r²SCAN gives a (0001)-oriented Na3Pt7B2 surface [R-3m] a work function of 3.43 eV.
r²SCAN gives BaNb2O6 [Pbam] an energy of formation of -3.12 eV/atom.
In the lab, Sb2O(SO4)2 (P41212) shows a volume of 14.23 Å³/atom (diffraction). r²SCAN gives Sb2O(SO4)2 [P41212] a volume of 14.8 Å³/atom.
r²SCAN, harmonic predicts that double perovskite Ba2ScNbO6 [Fm-3m] has a top of the phonon spectrum by r2SCAN of 794 cm⁻¹, a lowest phonon among the waves that double the cell (negative if imaginary) by r2SCAN of 89 cm⁻¹, a ratio of the lowest phonon gap's upper edge to its lower (1 if there is no gap) by r2SCAN of 1.06 and a frequency of the octahedra's tilt by r2SCAN (negative if imaginary) of 108.9 cm⁻¹.
the Boltzmann equation for a metal (on r²SCAN's electron-phonon coupling, with PBEsol's spin-orbit correction) gives Ba2Au3Si [Fmmm] a mean free path of electrons at 300 K in r2SCAN, with any correction for spin-orbit coupling of 4.1 nm, a phonon-limited resistivity at 300 K of 94.51 μΩ cm, a resistivity at 300 K of a square wire 8 nm wide in r2SCAN, with any correction for spin-orbit coupling of 69.9 μΩ cm, a Drude lifetime of the electrons at 300 K in r2SCAN, with any correction for spin-orbit coupling of 8.8 fs, a ratio of the highest to the lowest resistivity by direction in r2SCAN, with any correction for spin-orbit coupling of 13.28 and a phonon-limited resistivity at 300 K along the best direction in r2SCAN, with any correction for spin-orbit coupling of 53.37 μΩ cm.
r²SCAN predicts that Tm4B3C4 [P-1] has a width of the hyperbolic range of photon energy of 0.28 eV, a chroma C* of 2, a lightness L* of 62, a redness a* of -1, a yellowness b* of 2 and a least plasma energy over polarisations of 1.94 eV.
r²SCAN+rVV10 predicts that cubic Na3PSe4 [I-43m] has a shear modulus of 7 GPa and a Young's modulus of 20 GPa.
r²SCAN predicts that LiCaNi2Ge2 [Pmn21] has a resistivity at 300 K of a square wire 8 nm wide in r2SCAN of 32.0 μΩ cm.